DFT results

tetragonal MgCdSnPbS4 in I-4 by DFT (LDA) → conduction-band effective mass 0.56 m₀
orthorhombic MnCo4MgAl2 in Pmmm by DFT-HSE06 (remark: doubtful: the cell isn't fully relaxed) → DOS within ~0.2 eV of E_F 0.336 states/eV per atom, spin polarization P close to the Fermi level -25.15 %, maximum site-projected spin moment 3.869 Bohr magnetons
orthorhombic MnPt4Cd3 in Pmmm by MACE-MPA-0 (machine-learned potential) (remark: without LO-TO splitting) → highest optical phonon frequency at Γ 200 cm^-1
In4BAs4Sb in R3m by TM (remark: doubtful: it includes the strain energy of another functional's geometry) → heat of formation 0.16 eV per atom
tetragonal Np4O4IBr3 in I4mm by rev-vdW-DF2 → lattice parameter a 5.560 Å, c-axis lattice parameter 16.55 Å, mass per unit volume 8.950 g cm⁻³, avg. NN distance r_NN 2.604 Å
monoclinic Ca2CuF8 in C2/m, ε_biax = +3% in the (010) plane by DFT-PBEsol → atomic volume 13.5 Å^3/atom
coesite (SiO2) by GW (G0W0@r2SCAN) → computed E_g (direct) 9.145 eV [experiment: SiO2 (P42/mnm): optical gap 8.75 eV (single crystal, 290 K, optical absorption threshold)]
Y2BiTe in R-3m by TM → DOS within ~0.4 eV of E_F 0.425 states/eV per atom